Computed values

Ta2SiSeTe (space group P3m1), -2% uniaxial strain along [1-100] by OFR2 → density of states within about 0.2 eV of the Fermi level 0.267 states/eV per atom
MoSe3 (space group P6322) by r2SCAN meta-GGA (remark: doubtful: the cell's symmetry or starting geometry may have kept it from a lower structure) → density of states within about 0.2 eV of the Fermi level 0.675 states/eV per atom
trimanganese dinitride (space group I4/mmm), (001) plane strained biaxially by +1% by DFT (PBEsol) (remark: not the ground state) → density of states within about 0.2 eV of the Fermi level 0.703 states/eV per atom, spin polarisation near the Fermi level -34.83 %, largest spin moment on one atom 2.708 μB, magnetocrystalline anisotropy (positive for an easy axis) -0.189 meV/atom, magnetocrystalline anisotropy per volume (positive for an easy axis) -3.229 MJ/m³, orbital moment of the most magnetic element -0.001 μB; vs measured: unstrained Mn3N2 (I4/mmm): ordered moment 3.4 μB (for Mn, 11 K, neutron powder diffraction)
Zn2Cs2SbP (space group P-6m2), with the lattice vectors of Cs2Zn2AsP by DFT (PBEsol) → density of states within about 0.2 eV of the Fermi level 0.103 states/eV per atom
Co3FeSi2 (space group C2/m) by r2SCAN meta-GGA → density of states within about 0.2 eV of the Fermi level 0.497 states/eV per atom, spin polarisation near the Fermi level -36.39 %, largest spin moment on one atom 2.907 μB
CoCuAs (space group F-43m) by r2SCAN meta-GGA → density of states within about 0.2 eV of the Fermi level 0.858 states/eV per atom, mean Fermi velocity 4.396 10⁵ m/s, shear modulus (Hill average) 31.74 GPa, Young's modulus (Hill average) 88.97 GPa, elastic constant C11 175.5 GPa, elastic constant C12 138.4 GPa
MnNi6Cd (space group P-6m2) by DFT (PBEsol) → density of states within about 0.2 eV of the Fermi level 1.040 states/eV per atom, spin polarisation near the Fermi level -40.87 %, largest spin moment on one atom 3.227 μB
Al2NiSc (space group Cmcm), +3.6% axial strain in the [100] direction by DFT-LDA → density of states within about 0.2 eV of the Fermi level 0.482 states/eV per atom, energy relative to the unstrained cell 8.859 meV/atom, uniaxial stress, positive in tension 5.175 GPa
Ag4Au3Sr2 (space group Fmmm), -1.5% axial strain in the [001] direction by HSE06 hybrid DFT → density of states within about 0.2 eV of the Fermi level 0.298 states/eV per atom, energy relative to the unstrained cell 1.050 meV/atom, uniaxial stress, positive in tension -1.172 GPa
Fe4MnGa5 (space group P4/mmm) by rev-vdW-DF2 → density of states within about 0.2 eV of the Fermi level 1.027 states/eV per atom, spin polarisation near the Fermi level -66.75 %, largest spin moment on one atom 2.210 μB
Ir2FeHf3 (space group P4/mmm), (001) plane strained biaxially by -2.4% by r2SCAN meta-GGA (remark: doubtful) → density of states within about 0.2 eV of the Fermi level 0.600 states/eV per atom
α-ThSi2-type lanthanum disilicide (space group I41/amd) by HISS → density of states within about 0.2 eV of the Fermi level 0.392 states/eV per atom
Pd2Sn3 (space group P-3m1) by DFT (PBEsol) → density of states within about 0.2 eV of the Fermi level 0.453 states/eV per atom
IrMo2O6 (space group P-3m1), 10 GPa by DFT-LDA (remark: not the ground state) → density of states within about 0.2 eV of the Fermi level 0.462 states/eV per atom, spin polarisation near the Fermi level -45.49 %, largest spin moment on one atom 1.532 μB
Bi2ScHf3As2 (space group P3m1) by r2SCAN meta-GGA → density of states within about 0.2 eV of the Fermi level 0.480 states/eV per atom, shear modulus (Hill average) 56.77 GPa, Young's modulus (Hill average) 143.6 GPa, elastic constant C11 151.6 GPa, elastic constant C12 65.65 GPa, elastic constant C13 80.05 GPa
AgAu2CuIn2 (space group P3m1) by r2SCAN meta-GGA → density of states within about 0.2 eV of the Fermi level 0.236 states/eV per atom
PbV3 (space group Cmcm) by DFT-LDA → density of states within about 0.2 eV of the Fermi level 0.878 states/eV per atom
Fe6CSi2 (space group P-62m), magnetic ordering: ferromagnetic by PBEsol+SOC → density of states within about 0.2 eV of the Fermi level 0.788 states/eV per atom, largest spin moment on one atom 2.121 μB, largest orbital moment on one atom, in size 0.055 μB
Rh3Pu (space group Pm-3m), (111) plane strained biaxially by +2.4% by HSE06 hybrid DFT (remark: doubtful: the cells may be in different spin or electronic states, so their differences needn't come from the stated change) → density of states within about 0.2 eV of the Fermi level 0.844 states/eV per atom, mean Fermi velocity 3.905 10⁵ m/s, energy relative to the unstrained cell -56.39 meV/atom, mean in-plane stress, positive in tension 8.812 GPa
Ga2Ni2Sr (space group I4/mmm) by r2SCAN+rVV10 → density of states within about 0.2 eV of the Fermi level 0.707 states/eV per atom
VNi2AgS4 (space group P-42m) by N12 → density of states within about 0.2 eV of the Fermi level 0.824 states/eV per atom, spin polarisation near the Fermi level -48.06 %, largest spin moment on one atom 0.510 μB
B2 TiCu (space group Pm-3m) by DFT-LDA → density of states within about 0.2 eV of the Fermi level 1.590 states/eV per atom, mean Fermi velocity 2.174 10⁵ m/s, spin polarisation near the Fermi level 2.53 %, largest spin moment on one atom 0.244 μB
Ni5CoFe2 (space group Pmmm), +1.2% axial strain in the [001] direction by DFT (PBEsol) → density of states within about 0.2 eV of the Fermi level 0.673 states/eV per atom, spin polarisation near the Fermi level -54.91 %, largest spin moment on one atom 2.764 μB, energy relative to the unstrained cell 0.826 meV/atom, uniaxial stress, positive in tension 2.090 GPa
bcc strontium, +1.5% biaxial strain in (111), no Poisson relaxation by DFT (PBEsol) → density of states within about 0.2 eV of the Fermi level 1.227 states/eV per atom, mean Fermi velocity 2.717 10⁵ m/s, energy relative to the unstrained cell 1.375 meV/atom, mean in-plane stress, positive in tension 0.517 GPa
HfSc2CdO6 (space group P-6m2) by DFT (PBEsol) → density of states within about 0.2 eV of the Fermi level 0.106 states/eV per atom
Nb3Hf2Te4 (space group Cm), +3.6% [001]/[010] shear strain by r2SCAN meta-GGA → density of states within about 0.2 eV of the Fermi level 0.393 states/eV per atom, energy relative to the unstrained cell 5.035 meV/atom, shear stress 1.931 GPa
PtAg (space group R-3m), +1% biaxial strain in the (0001) plane by r2SCAN meta-GGA → density of states within about 0.2 eV of the Fermi level 0.662 states/eV per atom, mean Fermi velocity 5.447 10⁵ m/s, energy relative to the unstrained cell 2.963 meV/atom, mean in-plane stress, positive in tension 2.937 GPa
Hf2Mn2N (space group Cmmm) by HSE06 hybrid DFT → density of states within about 0.2 eV of the Fermi level 0.440 states/eV per atom, spin polarisation near the Fermi level -10.76 %, largest spin moment on one atom 3.816 μB
manganese monogermanide (space group P213), ↑↑↓↓ spin order by rMGGAC → density of states within about 0.2 eV of the Fermi level 0.598 states/eV per atom, largest spin moment on one atom 2.824 μB; vs measured: MnGe (P213): ordered moment 1.81 μB (for Mn, in a model of a helix of constant moment, at 1.8 K, by neutron diffraction, on a powder)
Ni4MnY2As3 (space group P-4m2) by MS1 → density of states within about 0.2 eV of the Fermi level 0.544 states/eV per atom, spin polarisation near the Fermi level 3.06 %, largest spin moment on one atom 3.638 μB
CaEuMg4Cu4 (space group P-1) by HSE12s → density of states within about 0.2 eV of the Fermi level 0.428 states/eV per atom, spin polarisation near the Fermi level 3.47 %, largest spin moment on one atom 7.022 μB
CuNb5 (space group P4/mmm) by BEEF-vdW → density of states within about 0.2 eV of the Fermi level 1.068 states/eV per atom